First-principles data

GGA-PBE run on hexagonal B1 Cr2 P2 V2 (P-62m) finished: length of lattice vector a = 9.481 Å, unit cell dimension c = 3.151 Å
r2SCAN meta-GGA run on Hf2ZrTi2N5 (Imm2), +0.8% biaxial strain in the (100) plane finished: length of lattice vector a = 3.123 Å, length of lattice vector b = 4.475 Å, unit cell dimension c = 15.81 Å, crystal density = 9.230 g/cc, average nearest-neighbour interatomic distance = 2.203 Å, distance from titanium to the closest atom in its first coordination shell = 2.186 Å
rev-vdW-DF2 run on trigonal B2 Ga4 N3 P3 (P3m1), at 6 GPa finished: length of lattice vector a = 3.018 Å, unit cell dimension c = 18.98 Å, crystal density = 4.829 g/cc, average nearest-neighbour interatomic distance = 1.953 Å, distance from gallium to the closest atom in its first coordination shell = 1.891 Å, longest Ga bond length in the first coordination shell = 2.820 Å
GGA-PBEsol run on β-Si3N4 (P63/m), -1% biaxial strain in the (0001) plane finished: length of lattice vector a = 7.551 Å, unit cell dimension c = 2.924 Å, crystal density = 3.227 g/cc, average nearest-neighbour interatomic distance = 1.725 Å, distance from silicon to the closest atom in its first coordination shell = 1.721 Å, longest Si bond length in the first coordination shell = 1.736 Å; vs experiment: unstrained Si3N4 (β, P63/m): a = 7.607, c = 2.911 Å (ceramic, sintered with BeO and MgO additions, X-ray diffraction), density = 3.1 g/cm³ (ceramic, hot-pressed)
GGA-PBEsol run on orthorhombic Ba3 O9 Sn1 Ti2 (Pmm2) finished: length of lattice vector a = 4.021 Å, length of lattice vector b = 12.01 Å, unit cell dimension c = 4.086 Å, crystal density = 6.483 g/cc, average nearest-neighbour interatomic distance = 2.113 Å, distance from tin to the closest atom in its first coordination shell = 2.011 Å
GGA-PBEsol run on orthorhombic B4 Co2 Fe1 Ni1 (Amm2), +1.2% uniaxial strain along [001] finished: length of lattice vector a = 6.014 Å, length of lattice vector b = 2.815 Å, unit cell dimension c = 7.274 Å, crystal density = 7.434 g/cc, average nearest-neighbour interatomic distance = 1.956 Å, distance from iron to the closest atom in its first coordination shell = 2.080 Å
GGA-PBE run on hexagonal Ge2 Pd6 Si1 (P-62m), +1.2% biaxial strain in the (0001) plane finished: length of lattice vector a = 6.778 Å, unit cell dimension c = 3.426 Å, crystal density = 9.890 g/cc, average nearest-neighbour interatomic distance = 2.537 Å, distance from silicon to the closest atom in its first coordination shell = 2.454 Å, longest Si bond length in the first coordination shell = 2.642 Å
PBE+D3(BJ) run on orthorhombic Mg1 O2 Sn1 (Imma) finished: length of lattice vector a = 5.530 Å, length of lattice vector b = 5.578 Å, unit cell dimension c = 8.509 Å, crystal density = 4.430 g/cc, average nearest-neighbour interatomic distance = 2.058 Å, distance from oxygen to the closest atom in its first coordination shell = 2.003 Å
GGA-PBE run on Ta2Co (I4/mcm), +1% biaxial strain in the (001) plane finished: length of lattice vector a = 6.187 Å, unit cell dimension c = 4.937 Å, crystal density = 14.79 g/cc, average nearest-neighbour interatomic distance = 2.576 Å, distance from cobalt to the closest atom in its first coordination shell = 2.469 Å, longest Co bond length in the first coordination shell = 2.630 Å; vs experiment: unstrained Ta2Co (I4/mcm): a = 6.116, c = 4.969 Å (diffraction)
PBE+D3(BJ) run on trigonal As1 Bi1 Te2 (P3m1) finished: length of lattice vector a = 4.219 Å, unit cell dimension c = 22.96 Å, crystal density = 7.589 g/cc, average nearest-neighbour interatomic distance = 2.946 Å
GGA-PBE run on orthorhombic Co1 Cs3 Ge4 (Pmmn) finished: length of lattice vector a = 7.552 Å, length of lattice vector b = 13.93 Å, unit cell dimension c = 5.529 Å
GGA-PBE run on monoclinic Ni4 Pt3 (C2/m), spins ferromagnetic finished: length of lattice vector a = 11.41 Å, length of lattice vector b = 2.695 Å, unit cell dimension c = 6.411 Å, crystal density = 14.76 g/cc, average nearest-neighbour interatomic distance = 2.534 Å, conventional unit-cell parameter β = 110.6 deg
GGA-PBE run on Fe6Pd7In13 (R-3) finished: length of lattice vector a = 16.85 Å, unit cell dimension c = 5.674 Å
GGA-PBEsol run on tetragonal Hf1 O2 (P42/nmc), -1.5% biaxial strain in the (001) plane finished: length of lattice vector a = 3.499 Å, unit cell dimension c = 5.167 Å, crystal density = 11.05 g/cc, average nearest-neighbour interatomic distance = 2.042 Å, distance from oxygen to the closest atom in its first coordination shell = 2.042 Å, longest O bond length in the first coordination shell = 2.042 Å; vs experiment: unstrained Hf1 O2 (phase not stated): density = 10.2 g/cm³
GGA-PBE run on tetragonal Pb5 S1 Se1 Te3 (I4mm), +0.8% uniaxial strain along [001] finished: length of lattice vector a = 4.531 Å, unit cell dimension c = 32.20 Å, crystal density = 7.684 g/cc, average nearest-neighbour interatomic distance = 3.057 Å, distance from selenium to the closest atom in its first coordination shell = 2.936 Å, longest Se bond length in the first coordination shell = 3.364 Å
GGA-PBE run on cubic BaZrO3 (Pm-3m), at 9 GPa finished: length of lattice vector a = 4.161 Å, crystal density = 6.373 g/cc, average nearest-neighbour interatomic distance = 2.253 Å, distance from barium to the closest atom in its first coordination shell = 2.942 Å, longest Ba bond length in the first coordination shell = 2.942 Å, volume change = -5.204 %; vs experiment: BaZrO3 (cubic perovskite, Pm-3m) at ambient pressure: a = 4.192 Å, density = 6.24 g/cm³
r2SCAN meta-GGA run on KCaCO3F (P-6m2) finished: length of lattice vector a = 5.086 Å, unit cell dimension c = 4.468 Å, crystal density = 2.624 g/cc, average nearest-neighbour interatomic distance = 1.772 Å, distance from potassium to the closest atom in its first coordination shell = 2.775 Å, longest K bond length in the first coordination shell = 2.936 Å; vs experiment: a = 5.097, c = 4.455 Å
GGA-PBE run on Ba2ZrTiO6 (P4/mmm), +0.8% uniaxial strain along [001] finished: length of lattice vector a = 5.812 Å, unit cell dimension c = 4.188 Å, crystal density = 5.984 g/cc, average nearest-neighbour interatomic distance = 2.205 Å, distance from barium to the closest atom in its first coordination shell = 2.906 Å, longest Ba bond length in the first coordination shell = 2.934 Å
GGA-PBE run on cubic Mn3 S4 (Fd-3m), +1.2% biaxial strain in the (111) plane finished: length of lattice vector a = 10.04 Å, crystal density = 3.853 g/cc, average nearest-neighbour interatomic distance = 2.352 Å, distance from sulfur to the closest atom in its first coordination shell = 2.317 Å, longest S bond length in the first coordination shell = 2.431 Å
GGA-PBE run on Mg3B5C (Amm2), -2.4% biaxial strain in the (010) plane finished: length of lattice vector a = 3.431 Å, length of lattice vector b = 3.022 Å, unit cell dimension c = 15.31 Å, crystal density = 2.907 g/cc, average nearest-neighbour interatomic distance = 1.930 Å, distance from boron to the closest atom in its first coordination shell = 1.627 Å
GGA-PBE run on rhombohedral C1 Hf5 N4 (R-3m) finished: length of lattice vector a = 3.225 Å, unit cell dimension c = 39.47 Å, crystal density = 13.46 g/cc, average nearest-neighbour interatomic distance = 2.268 Å, distance from hafnium to the closest atom in its first coordination shell = 2.261 Å, longest Hf bond length in the first coordination shell = 2.320 Å
GGA-PBE run on orthorhombic Si4 Ti1 Zr1 (Amm2), +0.5% uniaxial strain along [010] finished: length of lattice vector a = 3.622 Å, length of lattice vector b = 3.642 Å, unit cell dimension c = 14.21 Å, crystal density = 4.454 g/cc, average nearest-neighbour interatomic distance = 2.547 Å, distance from titanium to the closest atom in its first coordination shell = 2.625 Å
GGA-PBE run on tetragonal Mg1 Mn1 Se2 (P-4m2) finished: length of lattice vector a = 4.176 Å, unit cell dimension c = 5.910 Å, crystal density = 3.821 g/cc, average nearest-neighbour interatomic distance = 2.543 Å, distance from selenium to the closest atom in its first coordination shell = 2.527 Å, longest Se bond length in the first coordination shell = 2.590 Å
r2SCAN meta-GGA run on antifluorite Li2Te (Fm-3m), at 1 GPa finished: length of lattice vector a = 6.423 Å, crystal density = 3.547 g/cc, average nearest-neighbour interatomic distance = 2.781 Å, distance from lithium to the closest atom in its first coordination shell = 2.781 Å, longest Li bond length in the first coordination shell = 2.781 Å, volume change = -3.506 %; vs experiment: Li2Te (fluorite, Fm-3m) at ambient pressure: a = 6.5 Å (X-ray diffraction), density = 3.39 g/cm³ (X-ray)